Simulation summary

We ran r2SCAN on PtCo3B2 in Fmm2 (lattice parameters set to NiCo3B2 values) and found that its mean distance to the nearest neighbour is 2.088 Å and its mean distance from the Pt site to its 15 nearest neighbours is 2.461 Å. When ordered Sn1.5Si1.5Pb in P3m1 is calculated with MS-B86bl, the volume is 31 Å³ per atom. Experiment gives unstrained AgSbS2 (miargyrite, C2/c) a band gap of 1.7 eV. When alpha-AgSbS2 in C2/c (ε_biax = +2.4% in the (100) plane) is calculated with PBEsol, the calculated smallest direct gap is 1.154 eV. We ran r2SCAN on AuAg2Sn4 in C2/m ((001)-plane biaxial strain: +3%, cell clamped out of plane) and found that its density of states within about 0.2 eV of the Fermi level is 0.407 states/eV per atom, its energy relative to the unstrained cell is 18.13 meV/atom and its mean in-plane stress, positive in tension is 3.803 GPa. When ordered NbReS3.5Te0.5 in Pm (+1% axial strain in the [010] direction) is calculated with HSE06+D3, the longest distance from Re to its first shell of neighbours is 2.659 Å and the mean transverse strain is -0.169 %. We ran PBEsol on ordered Sn0.1Ge0.3Si0.6 in R3m and found that its volume is 22 Å³ per atom. When KU2S6 in Immm is calculated with PBEsol+SOC (remark: doubtful), the magnetic moment is 0.3 μB per atom. We ran HSE06 on TiGa2F8 in C2/m (remark: doubtful) and found that its electron effective mass is 3.15 electron masses. We ran MN12-SX on TaPtCoZn in F-43m (remark: not the ground state) and found that its calculated band gap is 0.0 eV. When SmAsSe in P4/nmm (ε_biax = -1.2% in the (001) plane) is calculated with PBEsol, the volume is 22 Å³ per atom. We ran r2SCAN on CaGaPb in P6_3/mmc and found that its volume is 27 Å³ per atom. When TiGa7 in Fm-3m (ε_biax = -1% in the (001) plane) is calculated with PBEsol, the density of states within about 0.2 eV of the Fermi level is 0.524 states/eV per atom, the energy relative to the unstrained cell is 1.220 meV/atom and the mean in-plane stress, positive in tension is -0.962 GPa. When an ultrathin sheet of ordered GeS1.5Te0.5 (isotropic in-plane strain of +1.6%) is calculated with WC, the work function is 5.5 eV. When Ba2Ag2ZnO2Se2 in I4/mmm is calculated with PBEsol, the elastic Debye temperature is 278.4 K. We ran PBEsol on Pd3Mn7 in C2/m (lattice parameters set to Pd3Ni7 values) (remark: doubtful) and found that its density of states within about 0.2 eV of the Fermi level is 0.901 states/eV per atom, its spin polarisation near the Fermi level is 8.44 % and its largest spin moment on one atom is 2.308 μB. Measurements on C14H10N4O4 (P-1) find a = 3.684, b = 7.582, c = 12.451 Å (single crystal, 298 K, single-crystal X-ray diffraction, on the paper's own axes). When C14H10N4O4 in P-1 is calculated with HSE06+D3, the lattice constant a is 3.743 Å, the lattice constant b is 7.562 Å, the lattice constant c is 12.27 Å, the density is 1.471 g/cm³, the mean distance to the nearest neighbour is 1.137 Å and the shortest distance from N to its first shell of neighbours is 1.154 Å. When Ca2Ir3As4 in P4mm (-1.5% axial strain in the [001] direction) is calculated with rev-vdW-DF2, the density of states within about 0.2 eV of the Fermi level is 0.402 states/eV per atom. When TlYbF3 in Pm-3m is calculated with PBEsol, the volume is 16 Å³ per atom. When C7H11NO5 in P-1 (+2% axial strain in the [010] direction) is calculated with HSE06+D3(BJ) (remark: doubtful: the cell may not be fully relaxed), the energy relative to the unstrained cell is 0.021 meV/atom. When C4H6N2Te3 in P2_1/c is calculated with r2SCAN+D3(BJ), the calculated smallest direct gap is 1.699 eV. We ran HLE17 on InAlSe3 in Cmc2_1 and found that its calculated smallest direct gap is 1.680 eV. When TlZnSbBr6 in P312 (lattice parameters set to TlCdSbBr6 values) is calculated with PET-OMAD-S (machine-learned potential), the elastic constant C44 is 5.33 GPa, the Poisson's ratio (Hill average) is 0.324, the longitudinal speed of sound in a polycrystal is 2.111 km/s, the transverse speed of sound in a polycrystal is 1.078 km/s and the elastic Debye temperature is 110.2 K. When HfMnAu6 in C2/m (+2.4% uniaxial strain along [010]) is calculated with PBEsol, the density of states within about 0.2 eV of the Fermi level is 0.417 states/eV per atom, the spin polarisation near the Fermi level is -12.31 %, the largest spin moment on one atom is 4.107 μB, the energy relative to the unstrained cell is 2.237 meV/atom and the uniaxial stress, positive in tension is 1.763 GPa. We ran LDA on W3SnSe8 in P-6m2 and found that its calculated band gap is 0.0 eV. When calcite-type InBO3 is calculated with PBEsol, the electron effective mass is 0.44 electron masses. When ordered PbS0.25Se0.5Te0.25 in I-42m is calculated with r2SCAN, the volume is 41 Å³ per atom. We ran PBEsol on Pd5AuSb3 in P6_3/mcm (P = 2.5 GPa) and found that its volume is 17 Å³ per atom. We ran PBEsol on FeGaSi2 in Cmcm and found that its density of states within about 0.2 eV of the Fermi level is 0.406 states/eV per atom. We ran SevenNet-l3i5 (machine-learned potential) on Co6NiTi2Si2 in P3m1 and found that its formation energy is -0.4 eV per atom. When nitronium nitrate (N2O5) in P6_3/mmc is calculated with TPSS, the electron effective mass is 7.80 electron masses. We ran MACE-MPA-0 (machine-learned potential) on double perovskite Ba2ZnMoO6 and found that its bulk modulus is 111 GPa. When rock-salt RbF in Fm-3m (+1% uniaxial strain along [001]) is calculated with PET-OMAD-S+D3(BJ) (machine-learned potential), the energy relative to the unstrained cell is 0.428 meV/atom and the uniaxial stress, positive in tension is 0.632 GPa.